DFT results

When 3R-niobium(IV) selenide (space group No. 160) is calculated with rev-vdW-DF2, the atomic volume is 21.8 Å³ per atom. Experiment gives NbSe2 (R3m) a volume of 21.62 Å³/atom (diffraction).

When MnFeAl (space group No. 129) is calculated with r2SCAN, the atomic volume is 13.4 Å³ per atom.

When Y2O2(O2) (space group No. 12) is calculated with PBEsol, the atomic volume is 12.6 Å³ per atom. When Y2O2(O2) (P21/c) is measured, the volume is 17.16 Å³/atom (diffraction).

When TiMn6Al5 (space group Immm) is calculated with r2SCAN, the atomic volume is 14.2 Å³ per atom.

We ran r2SCAN+D4 on C2S7Cl6 (space group No. 2) and found that its atomic volume is 25.4 Å³ per atom. Measurements on C2S7Cl6 (P-1) find a volume of 25.15 Å³/atom (diffraction).

When murdochite-type Mg6MnO8 is calculated with HSE06, the atomic volume is 9.7 Å³ per atom.

We ran r2SCAN on GaAl2N3 (space group No. 8) and found that its atomic volume is 10.7 Å³ per atom.

We ran r2SCAN on magnesium disulfate (space group No. 2) and found that its atomic volume is 13.5 Å³ per atom.